Computed values

1. HfNi<sub>12</sub>Zn<sub>3</sub> (Im-3m): DFT (r2SCAN) ω<sub>p</sub>,mid/ω<sub>p</sub>,max (principal values) 1, planar-surface α<sub>s</sub> 35 %, visible light transmission (VLT) at 10 nm film thickness 18 %, plasmonic figure of merit −ε′/ε″ at 633 nm 0.37, R at 633 nm 66 %, polarization contrast in reflectance at 633 nm 0 points
2. chalcopyrite CuBSe<sub>2</sub>: rev-vdW-DF2 crystal density 5.64 g/cc, E<sub>hull</sub> (compound itself excluded from the hull) 41 meV atom⁻¹
3. Sr<sub>2</sub>VO<sub>4</sub> (Fd-3m): hybrid DFT (HSE06) calculated min. direct gap 2.06 eV, crystal density 4.56 g/cc, E<sub>hull</sub> (compound itself excluded from the hull) 234 meV atom⁻¹; vs experiment: Sr2VO4 (I4/mmm): band gap = 0.2 eV (film, optical conductivity)
4. CuInTe2 (I-42d): r2SCAN+rVV10 max. principal κ<sub>L</sub> (300 K, BTE, r2SCAN) 8.20 W/(m·K)